Calculated properties

Experiment gives unstrained Mg2Cu (Fddd) a volume of 18.22 Å³/atom (diffraction). Calculations on Mg₂Cu [Fddd] (-1% uniaxial strain along [010]) with DFT (PBEsol) yield a volume of 18 Å³ per atom.

With DFT (PBEsol), we obtain for MgGaInO₄ [Imma] a mean electron effective mass of 0.26 electron masses.

Calculations on HfNb₂TiO₈ [Cmm2] with r2SCAN meta-GGA yield a net magnetic moment of 0.2 μB per atom.

With HSE06@PBE, we obtain for a sheet of GaSe (+1.6% biaxial strain in its plane) a calculated band gap of 2.6 eV.